Computed values

1. (100) orthorhombic TiMn2Sn surface (space group Ama2), 8.8 Å film: DFT-PBEsol (remark: doubtful) net spin moment 0.72 μB per atom
2. rhombohedral NaSr3IrO6 (space group R-3c): DFT (LDA) net spin moment 0.12 μB per atom
3. (10-10) hexagonal FePd surface (space group P63/mmc), 6.9 Å film: DFT-PBEsol net spin moment 1.65 μB per atom
4. (100) tetragonal YFe2B2 surface (space group I4/mmm), 3.6 Å film: DFT-PBE net spin moment 0.74 μB per atom
5. (11-20) rhombohedral CoCu surface (space group R-3m), 8.6 Å film: AM05 net spin moment 0.81 μB per atom
6. orthorhombic Cd3CoSeS3 (space group Amm2): DFT-PBE net spin moment 0.38 μB per atom
7. hexagonal PdRuSi (space group P-62m): vdW-DF-C09 net spin moment 0.03 μB per atom
8. (010) orthorhombic Fe6Co5Ni surface (space group Cmmm), 11.9 Å film: DFT-r2SCAN net spin moment 2.29 μB per atom
9. rhombohedral NiClBr (space group R3m), two-dimensional structure, 1 layer: DFT-r2SCAN net spin moment 0.67 μB per atom
10. rhombohedral NiPt (space group R-3m): DFT-PBEsol net spin moment 0.51 μB per atom; vs experiment: Ni0.5Pt0.5 (alloy, Fm-3m): saturation moment per atom = 0.22 μB (average moment per atom)
11. L12 Ni3Pt (space group Pm-3m), (111) surface, 8.4 Å film: revPBE net spin moment 0.67 μB per atom
12. trigonal ordered VSnS3Te0.5Se0.5 (space group P3m1): rVV10 net spin moment 0.18 μB per atom